Computed values

At the DFT-PBEsol level, Zr2PdNiCu2In2 in P-4m2 (remark: without LO-TO splitting) shows an ω_max(Γ) of 216 cm^-1.
At the DFT-r2SCAN level, In2Si2S3O3 in P1 (remark: without LO-TO splitting) shows an ω_max(Γ) of 877 cm^-1.
According to DFT-HSE06, Mg2BiS in R-3m (remark: without LO-TO splitting) has an ω_max(Γ) of 318 cm^-1.
At the DFT-PBEsol level, Ta4WCr in P4/mmm (remark: without LO-TO splitting) shows an ω_max(Γ) of 237 cm^-1.
According to DFT-r2SCAN, Pt3Pd in I4/mmm (under biaxial strain of +3% in the (001) plane) (remark: without LO-TO splitting) has an ω_max(Γ) of 197 cm^-1.
At the DFT-PBEsol level, Ga5As2Sb3 in Imm2 (remark: without LO-TO splitting) shows an ω_max(Γ) of 251 cm^-1.
At the DFT-HSE06 level, Ti5Co in Cmmm (remark: without LO-TO splitting) shows an ω_max(Γ) of 272 cm^-1.
At the PET-OMat-S (machine-learned potential) level, Pt3RhCu2Al6 in I4mm (under biaxial strain of +2% in the (001) plane) (remark: without LO-TO splitting) shows an ω_max(Γ) of 336 cm^-1.
According to MACE-MPA-0 (machine-learned potential), BeZn4SeTe4 in Imm2 (remark: without LO-TO splitting) has an ω_max(Γ) of 455 cm^-1.
According to MACE-MPA-0 (machine-learned potential), TiNiGe in Pnma (+2% uniaxial strain along [010], other dimensions held) (remark: without LO-TO splitting) has an ω_max(Γ) of 269 cm^-1.
At the DFT-PBEsol level, MgGeN2 in I-42d (at 9 GPa) (remark: without LO-TO splitting) shows an ω_max(Γ) of 781 cm^-1.
At the DFT-HSE06 level, Mg2Zn3S4Te in R3m (-0.75% biaxial strain in the (0001) plane) (remark: without LO-TO splitting) shows an ω_max(Γ) of 403 cm^-1.
At the DFT-HSE06 level, ordered In1.5Al0.5P in Ibam (remark: without LO-TO splitting) shows an ω_max(Γ) of 430 cm^-1.
At the DFT-PBEsol level, gallium niobate (GaNbO4) in C2/m (under biaxial strain of +3% in the (010) plane) (remark: without LO-TO splitting) shows an ω_max(Γ) of 855 cm^-1.
At the DFT-PBEsol level, rubidium tribromide (RbBr3) in P-1 (in the KBr3 lattice) (remark: without LO-TO splitting) shows an ω_max(Γ) of 169 cm^-1.
At the DFT-PBEsol level, B2NP in P-4m2 (under biaxial strain of -1.2% in the (110) plane) (remark: without LO-TO splitting) shows an ω_max(Γ) of 990 cm^-1.
At the DFT-PBEsol level, La2PtTe in R-3m (remark: without LO-TO splitting) shows an ω_max(Γ) of 142 cm^-1.
At the DFT-HSE06 level, ordered ZnS0.5Se0.5 in I-42d ((110) in-plane biaxial strain of +1%, no out-of-plane cell relaxation) (remark: without LO-TO splitting) shows an ω_max(Γ) of 297 cm^-1.
At the PET-MAD-S 1.6 (machine-learned potential) level, Ag2CdZrS4 in I-42m (under biaxial strain of -1.5% in the (100) plane) (remark: without LO-TO splitting) shows an ω_max(Γ) of 365 cm^-1.
At the DFT-r2SCAN level, M-yttrium tantalate in C2/c (+1% axial strain in the [100] direction) (remark: without LO-TO splitting) shows an ω_max(Γ) of 817 cm^-1. In experiments on unstrained YTaO4 (C2/c), the highest zone-centre phonon is 825 cm⁻¹ (powder, Raman at room temperature).
At the PET-OMat-S (machine-learned potential) level, LiNbO3-type magnesium metatitanate in R3c (remark: without LO-TO splitting) shows an ω_max(Γ) of 766 cm^-1. Measurements on MgTiO3 (R-3) find a highest zone-centre phonon of 714 cm⁻¹ (powder, 293 K, Raman spectroscopy).
According to DFT (LDA), germanium monoselenide (GeSe) in R-3m (in the GeTe lattice) (remark: without LO-TO splitting) has an ω_max(Γ) of 214 cm^-1. In the lab, unstrained GeSe (gamma, hexagonal layered, P63mc) shows a highest zone-centre phonon of 269 cm⁻¹ (Raman spectroscopy).
According to MACE-MPA-0 (machine-learned potential), Ca2ScTaO6 in I4/m (remark: without LO-TO splitting) has an ω_max(Γ) of 821 cm^-1.
According to DFT-r2SCAN, Hg4CdSeTe4 in R3m (remark: without LO-TO splitting) has an ω_max(Γ) of 159 cm^-1.
At the LDA+U level, fluorite-type CrO2 in Fm-3m (remark: without LO-TO splitting) shows an ω_max(Γ) of 623 cm^-1. When CrO2 (P42/mnm) is measured, the highest zone-centre phonon is 682 cm⁻¹ (polarized Raman spectroscopy).
According to DFT-r2SCAN, Bi2Te2O7 in C2/m (+1% axial strain in the [100] direction) (remark: without LO-TO splitting) has an ω_max(Γ) of 712 cm^-1.
According to DFT-PBEsol, Y3AgAl5 in P-62m (remark: without LO-TO splitting) has an ω_max(Γ) of 305 cm^-1.
At the N12 level, K6OTe2 in Fm-3m (remark: without LO-TO splitting) shows an ω_max(Γ) of 326 cm^-1.
According to DFT-r2SCAN, KRb3Ag4Se4 in I4mm (remark: without LO-TO splitting) has an ω_max(Γ) of 141 cm^-1.
According to DFT-PBEsol, RbAgF6 in R-3m (under an applied pressure of 1.5 GPa) (remark: without LO-TO splitting) has an ω_max(Γ) of 625 cm^-1.
According to optB86b-vdW, NiAs-type IrSn (remark: without LO-TO splitting) has an ω_max(Γ) of 172 cm^-1.
At the DFT-HSE06 level, NaIr2 in Fd-3m (remark: without LO-TO splitting) shows an ω_max(Γ) of 252 cm^-1.